Simulation summary

compound & space group & functional & V/N [Å³/atom] & experimental value \\
\hline
Zn$_{2}$NaRb$_{2}$F$_{7}$ & I4/mmm, tetragonal & r2SCAN & 14.8 & - \\
AgLaSrTe$_{3}$ & Pnma, orthorhombic & r²SCAN+rVV10 & 32.7 & - \\
TlCd$_{3}$La$_{4}$ & R$\bar{3}$m, rhombohedral & r2SCAN & 30.7 & - \\
HfCoTe$_{2}$ & Cmce, orthorhombic & r²SCAN+rVV10 & 24.1 & - \\
alpha-ZnP$_{2}$O$_{6}$ & - & r2SCAN & 11.4 & volume = 11.31 Å³/atom (diffraction) \\
VGaMg$_{2}$O$_{6}$ & R3, rhombohedral & r2SCAN & 10.0 & - \\
Fe$_{2}$MgRbCl$_{8}$ & C2/m, monoclinic & r²SCAN+U+rVV10 & 26.9 & - \\
ZnPt$_{3}$Hf$_{2}$ & P4mm, tetragonal & r2SCAN & 17.1 & - \\
C$_{16}$H$_{8}$N$_{6}$ & P2$_{1}$/c, monoclinic & r²SCAN+rVV10 & 10.6 & - \\
Sn$_{6}$As$_{5}$ & C2/m, monoclinic & r²SCAN+rVV10 & 25.8 & - \\
SnZnMgF$_{6}$ & P312, trigonal & r2SCAN & 13.8 & - \\
CdSiTeO$_{6}$ & P$\bar{3}$1c, trigonal & r2SCAN & 11.4 & - \\
Ti4AlCN2 & P63/mmc & r2SCAN & 11.4 & - \\
LaHf2N3 & P-3m1 & r2SCAN & 13.4 & - \\
Hf$_{6}$GaN$_{3}$ & P2$_{1}$/m, monoclinic & r2SCAN & 15.3 & - \\
AuRhLa$_{2}$ & R$\bar{3}$m, rhombohedral & r2SCAN & 27.7 & - \\